First-principles data

- CeRhAs (space group No. 62): MS2, Reuss's bound, as under hydrostatic pressure incompressibility 107 GPa; vs experiment: bulk modulus = 70 GPa (250 K, synchrotron powder XRD in a diamond anvil cell to 2.5 GPa)
- K2CrO4 (space group Pnma): PBE+U computed energy gap 2.97 eV